| formula | symmetry | theory | result | expt. |
|---|---|---|---|---|
| AlCrGeSe5 | No. 8 | r²SCAN+rVV10 | net magnetic moment 0.00 μB per atom | - |
| CoAl2TiO6 | No. 166 | r²SCAN+U | density 3.83 g/cm³; energy above competing phases 204 meV/atom; states at Fermi level 0.18 per eV per atom | - |
| cupric oxide | No. 14 | r²SCAN+U | volume 10.4 Å³ per atom | CuO (C2/c): volume 10.13 Å³/atom (diffraction) |
| Sc2SnSe5 | No. 13 | r²SCAN+rVV10 | density 5.01 g/cm³; cohesive energy 4.55 eV/atom | - |
| Al3Sn2F17 | No. 15 | r2SCAN | theoretical band gap 5.10 eV | - |
| PdRuMoO6 | P42nm | r2SCAN | formation energy -1.34 eV per atom | - |
| Na2Cd2OTe2 | No. 12 | r2SCAN | formation energy -0.92 eV per atom | - |
| DyFe3Co2 | No. 191 | r2SCAN | volume 14.4 Å³ per atom | - |
| Ba2ZnSb2 | No. 72 | HSEsol | energy given off on taking up O2 6.78 eV per molecule | - |
| Cs2ScInSn3 | No. 62 | r2SCAN | volume 56.0 Å³ per atom | - |
| ordered InSb0.75As0.25 | No. 215 | HSE06+D3 | bulk modulus in HSE06 54 GPa; shear modulus in HSE06 25 GPa; Young's modulus in HSE06 66 GPa; ratio of bulk to shear modulus 2.14; shear modulus of the softest plane and direction 16.7 GPa | - |
| Mg3MoN4(121) slab | No. 13 | r2SCAN | surface energy 1.04 J/m² | - |